Simulation summary

Ba2NiPtO6 in Pmn2_1, no. 31; r2SCAN+U; magnetization M: 0.00 Bohr magnetons per atom
Hf3Pb2N2 in R-3m, no. 166; r²SCAN; magnetization M: 0.00 Bohr magnetons per atom
Pd2Ag4Sn in Cmmm, no. 65; r2SCAN+rVV10; magnetization M: 0.00 Bohr magnetons per atom
Ta2Si2N5 in P6_3/mmc, no. 194; r²SCAN (remark: the magnetic order is undecided); magnetization M: 0.07 Bohr magnetons per atom
Na2CoTeO6 in R3, no. 146; r2SCAN+U; magnetization M: 0.00 Bohr magnetons per atom
RbHf4N5 in P6_3mc, no. 186; r²SCAN; magnetization M: 0.00 Bohr magnetons per atom
SmMnO3 in Pnma; r2SCAN+U (remark: 4f moments left out); magnetization M: 0.80 Bohr magnetons per atom
Pd6HgAl in Fm-3m, no. 225; r²SCAN; magnetization M: 0.00 Bohr magnetons per atom
AgS3O10 in C2/c; r²SCAN; magnetization M: 0.00 Bohr magnetons per atom
Ba2IrNbO6 in Fm-3m; r²SCAN; magnetization M: 0.00 Bohr magnetons per atom
Ti6S7 in Imm2, no. 44; r2SCAN+rVV10; magnetization M: 0.00 Bohr magnetons per atom
IrOsSbTeSeS in Pc, no. 7; r²SCAN; magnetization M: 0.00 Bohr magnetons per atom
NaWO3 in Pnma, no. 62; r²SCAN; magnetization M: 0.00 Bohr magnetons per atom
YZrP2 in P4/mmm; r²SCAN; magnetization M: 0.00 Bohr magnetons per atom
FeBe2 in P3m1, no. 156; r²SCAN (remark: the magnetic order is undecided); magnetization M: 0.00 Bohr magnetons per atom [measured: FeBe2 (P63/mmc): net moment 0.647 μB/atom (at 5 K, by magnetisation measurements)]
Tl2BiO(BO3) in P-1, no. 2; r²SCAN; magnetization M: 0.00 Bohr magnetons per atom
Ca2VWO6 in P2_1/c, no. 14; r2SCAN+U; magnetization M: 0.00 Bohr magnetons per atom
TaAsO4 in Pmna, no. 53; r²SCAN; magnetization M: 0.00 Bohr magnetons per atom
LaWO4I in Pc; r2SCAN+U; magnetization M: 0.00 Bohr magnetons per atom
Zn15Pb2Ge13Si2As32 in P-4; HSE06; magnetization M: 0.00 Bohr magnetons per atom
Y4HfN5 in R-3m, no. 166; r²SCAN; magnetization M: 0.00 Bohr magnetons per atom
Sr23LaBiTe7O48 in P-1, no. 2; r2SCANh; magnetization M: 0.00 Bohr magnetons per atom
ScGa(BO3)2 in R-3, no. 148; r²SCAN; magnetization M: 0.00 Bohr magnetons per atom
Zr9N10 in R3m, no. 160; r²SCAN; magnetization M: 0.00 Bohr magnetons per atom